First-principles data

formula & space group & system & functional & remark & calculated bandgap [eV] & expt. \\
\hline
iridium monosilicide (IrSi) & P2$_{1}$/c & - & HSE12s & - & 0.00 & - \\
Al$_{2}$Ta & P6$_{2}$22 & at 10 GPa & MS-PBEl & - & 0.00 & - \\
AlBr$_{2}$I & P$\bar{1}$ & - & LDA+SOC & - & 3.05 & - \\
NbTaO$_{2}$Br$_{4}$I$_{2}$ & Cm & +1.6% axial strain along [001] at fixed cross-section & optB86b-vdW & - & 0.91 & - \\
TiNa$_{2}$Se$_{3}$ & Imm2 & using the Ag$_{2}$TiSe$_{3}$ cell parameters & WC & - & 1.56 & - \\
indium monosulfide (InS) & Pnnm & - & DD-r2SCANH & doubtful: the result may owe much to the strain of another method's geometry & 2.46 & band gap = 1.9 eV (single crystal, 300 K, optical measurements) \\
Ta$_{3}$NaAg$_{2}$O$_{9}$ & P$\bar{3}$m1 & - & DD-r2SCANH & - & 4.07 & - \\
Zn2In3AlO8 & R-3m & - & WC & - & 1.67 & - \\
ZnBaAsH & P3m1 & using the BaZnPH cell parameters & DSH & - & 2.13 & - \\
Mo$_{2}$Si & I4/mmm & - & PBEsol+DMFT & - & 0.00 & - \\
GaInNAs & R3m & (0001) biaxial strain, ε$_{∥}$ = -3%, ε$_{⊥}$ = 0 & r2SCAN+D4 & - & 0.00 & - \\
aluminum niobate (AlNbO$_{4}$) & Cmmm & - & HSE06 & - & 3.05 & - \\
Ag2Al2Se2TeS & P1 & - & DD-r2SCANH & - & 2.76 & - \\
NbSiP & P4/nmm & shear strain of +3% between the [001] and [110] directions & AM05 & - & 0.00 & - \\
Zn$_{2}$Lu$_{2}$AsSbO$_{2}$ & P4mm & - & HSE06 & - & 0.96 & - \\
CuYP$_{2}$ & I$\bar{4}$m2 & - & optB88-vdW & - & 0.00 & - \\
BiSbSeTe$_{2}$ & P2/m & +1.5% axial strain along [010] at fixed cross-section & r2SCAN+rVV10 & - & 0.30 & - \\
Cu3AsSe4 & I-42m & -0.8% uniaxial strain along [001] & HSE06 & doubtful & 0.39 & unstrained Cu3AsSe4 (I-42m): band gap = 0.88 eV (298 K) \\
ScCuBaSe$_{3}$ & P2$_{1}$/m & - & HSE06 & - & 1.22 & - \\
WScLu$_{5}$O$_{12}$ & P1 & using the YLu$_{5}$WO$_{12}$ cell parameters & HSE12+SOC & - & 4.87 & - \\
hexagonal zinc sulfide & - & - & HSE06 & - & 3.47 & band gap = 3.91 eV (2H, 2 K, gap at Gamma) \\
NbHfVC$_{3}$ & P$\bar{3}$m1 & - & HISS+SOC & - & 0.00 & - \\
cadmium selenide (CdSe) & R3m & - & r2SCAN & - & 1.07 & CdSe (P63mc): band gap = 1.8 eV (295 K) \\
Tl2PbI3Cl & Cm & - & HSE06 & - & 3.03 & - \\